Calculated properties

Within PBEsol, Si_Bi in BiGaIn₂P₂ (P3m1) (1-in-4 replacement) (remark: doubtful) is found to have a substitution energy of -0.06 eV.

ordered W₀.₅Mo₀.₅Ge₀.₅Si₁.₅(110) surface (P4mm) (film thickness 6.8 Å) was studied in PW91 (remark: doubtful: it includes the strain energy of another functional's geometry), where its surface energy equals 2.05 J/m2.

Within PBEsol, ordered Sn₀.₆₂₅Si₀.₃₇₅ (P4̄3m) is found to have an energy of formation of 0.14 eV/atom.

Neutral Al_Ag in Ag₃Al (Pm3̄m) (32-atom supercell, Al-rich conditions) was studied in PET-OMat-S (machine-learned potential), where its defect formation energy equals -0.09 eV.

A two-dimensional crystal of ILuPTl (R3m) (2L) was studied in rev-vdW-DF2 (remark: doubtful), where its ionization energy equals 5.52 eV.

Neutral V_N (site 2 of 2) in phenacite-type trigermanium tetranitride (28-atom supercell) was studied in mBJ, where its calculated widest gap near the Fermi level equals 1.082 eV and its calculated gap between filled and empty levels equals 0.000 eV.

Within PBE, Si2GeC (Pm) is found to have a volume of 15.7 Å³/atom.

Pb_Sc in O₂RbSc (P6₃/mmc) (1-in-8 doping, with -4.5% equibiaxial strain parallel to (0001)) was studied in r2SCAN+rVV10, where its calculated widest gap near the Fermi level equals 1.842 eV and its calculated gap between filled and empty levels equals 0.000 eV.

Within PBE, CaF2-type cobalt disilicide(110) surface (film thickness 11.3 Å) (remark: doubtful: it includes the strain energy of another functional's geometry) is found to have a surface energy of 1.67 J/m2.

Within PET-MAD-S 1.6 (machine-learned potential), disodium triselenide (Cmc2₁) is found to have a volume of 24.8 Å³/atom.

Within r2SCAN, BiLi₂NbO₆(112̄0) surface (R3̄) (film thickness 7.9 Å) is found to have a surface energy of 1.17 J/m2.

Within r2SCAN, neutral V_Y in yttrium hexaboride (Pm3̄m) (28-atom supercell) is found to have a density of states within about 0.4 eV of the Fermi level of 0.056 states/eV per atom.

Within r2SCAN, a neutral S vacancy in Bi2O2S (I4/mmm) (25-atom cell, from the pure elements) (remark: doubtful: it includes the strain energy of another functional's geometry) is found to have a defect formation energy of 3.11 eV.

A (110) film of Fe (about 11 Å thick, with Rh for the outermost Fe) was studied in PBEsol (remark: doubtful), where its calculated band gap equals 0.00 eV.

In substituting for Si (site 3 of 3) in SnSiGe2 (P3m1) (1 in 9) was studied in PBE, where its substitution energy equals 0.04 eV.

Within PBE, Ca₂N₃V(001) surface (C2/c) (film thickness 17.2 Å) is found to have an ionization energy of 4.53 eV.

Within PBEsol, Rh₂Th(101̄0) surface (P6₃/mmc) (film thickness 8.1 Å) is found to have a density of states within about 0.2 eV of the Fermi level of 0.743 states/eV per atom.

H₄K₂Na₂S₃Se (Cm) was studied in r2SCAN, where its mean distance from S to its nearest neighbour equals 1.345 Å and its mean distance from Se to its nearest neighbour equals 1.468 Å.

Within PBEsol, Pd_Ni in Al₄Co₂IrNi (P4/mmm) (1-in-4 replacement) (remark: doubtful) is found to have a net spin moment of the cell of 3.451 μB.

Within r2SCAN+rVV10, ordered Ta₀.₅Nb₀.₅WSe₀.₅S₃.₅ (Pm) is found to have a calculated band gap of 0.00 eV.

Within PBEsol, FePtSi₄(112̄0) surface (R3̄m) (film thickness 7.6 Å) (remark: doubtful) is found to have a work function of 4.86 eV.

Ni2GeSi (Pmc21) was studied in PET-OMat-S (machine-learned potential), where its shear modulus (Hill average) equals 56.07 GPa and its Young's modulus (Hill average) equals 149.3 GPa.

Within HSEsol, BrILiTl (R3m) is found to have a calculated band gap of 2.48 eV.

The (11-20) surface of Al3PAs2 (P3m1) (5.9 Å film) was studied in HSE03, where its calculated smallest direct gap equals 0.852 eV.

Ru₂TaTi(110) surface (P4/mmm) (film thickness 6.5 Å) was studied in r2SCAN (remark: doubtful: it includes the strain energy of another functional's geometry), where its surface energy equals 2.43 J/m2.

A two-dimensional crystal of alpha-tin(II) oxide (P4/nmm) (3L) was studied in RPBE, where its calculated band gap equals 0.65 eV. As measured, SnO (P4/nmm) has an optical gap of 4.2 eV (nanostructure, 1 layer, electron energy-loss onset).

C₆Li(101̄0) surface (P6/mmm) (film thickness 3.7 Å) was studied in SevenNet-0 (machine-learned potential), where its surface energy equals 3.60 J/m2.

NaCl-type scandium monophosphide(001) surface (film thickness 10.6 Å) was studied in PBE, where its surface energy equals 0.75 J/m2.

Within PBE, CaCu₄Ge₄La(010) surface (C2/m) (film thickness 8.4 Å) is found to have a work function of 3.97 eV.

Within PBE, iron palladium(112̄0) surface (R3̄m) (film thickness 8.1 Å) is found to have a density of states within about 0.2 eV of the Fermi level of 0.891 states/eV per atom, a spin polarisation near the Fermi level of -65.32 % and a largest spin moment on one atom of 3.063 μB.

Within r2SCAN, neutral V_Ti (site 2 of 2) in N₄Ti₃W (P3̄m1) (supercell size: 32 atoms, reference: pure elements) (remark: doubtful: it includes the strain energy of another functional's geometry) is found to have a defect formation energy of 2.81 eV.

A sheet of α-MoCl3 (C2/m) (1 layer) was studied in HSE06@PBE (remark: doubtful: the step to a band edge, which was taken from another method's bands, may not hold here), where its calculated band gap equals 1.65 eV.